Calculated properties

Pb5Se4Te (R3m) | DFT (PBEsol) | directionally averaged hole effective mass (harmonic mean) 0.499 mₑ
LiCuPb₂Cl₆ (R3, rhombohedral) | DFT (r2SCAN) | median of the energy distribution of optical transitions 7.051 eV
BaAl₄ (I4/mmm, tetragonal), -0.75% biaxial strain in the (001) plane | SCAN | electronic density of states near the Fermi level (within about 0.2 eV) 0.243 states/eV per atom | strain energy per atom 0.956 meV atom⁻¹ | mean in-plane stress σ∥ (positive = tensile) -0.816 GPa
Ca₄MgTe₅ (R-3m, rhombohedral), at 1.5 GPa | DFT (PBEsol) | theoretical Eg (direct) 2.213 eV
Lu₄FeMg₃ (P4/mmm, tetragonal), on the lattice of Lu4FeZn3 | DFT (r2SCAN) | c33 107.2 GPa | c44 66.17 GPa | VRH Poisson's ratio 0.313 | polycrystalline longitudinal sound velocity 4.122 km/s | polycrystalline shear wave velocity 2.150 km/s | θD from elastic constants 265.1 K
La3Au3Sb4 (I-43d) | r2SCAN+D4 | theoretical E_gap 0.76 eV; vs expt.: band gap = 0.15 eV (polycrystal, optical reflectivity)
Sr₂IrPtGa₄ (Amm2, orthorhombic), +1.5% biaxial strain in the (001) plane | DFT (r2SCAN) | electronic density of states near the Fermi level (within about 0.2 eV) 0.400 states/eV per atom | strain energy per atom 4.471 meV atom⁻¹ | mean in-plane stress σ∥ (positive = tensile) 2.408 GPa
Pd₅Cu₄ (I4/mmm, tetragonal) | DFT (r2SCAN) | cell volume per atom 13.5 Å³ per atom
Pt₇In₃ (C2/m, monoclinic), at 10 GPa | DFT (PBEsol) | cell volume per atom 15.5 Å³ per atom
LiCa₂AgCl₆ (R3, rhombohedral), at 1 GPa | hybrid DFT (HSE06) | optical absorption threshold at 10 per micron 6.862 eV | optical reflectivity at a wavelength of 589 nm 7.140 % | refractive index at 589 nm 1.729 | k at 589 nm 0.000 | refractive index at 193 nm 2.142 | k at 193 nm 0.077
Ca₆SSe₃Te₂ (C2/m, monoclinic) | DFT (PBEsol) | formation energy -1.90 eV per atom
HgBr3 (C2) | PET-OMat-S (machine-learned potential) | VRH shear modulus G 1.43 GPa | aggregate Young's modulus Y (VRH) 3.56 GPa | VRH Poisson's ratio 0.244 | polycrystalline longitudinal sound velocity 1.009 km/s | polycrystalline shear wave velocity 0.587 km/s | θD from elastic constants 54.90 K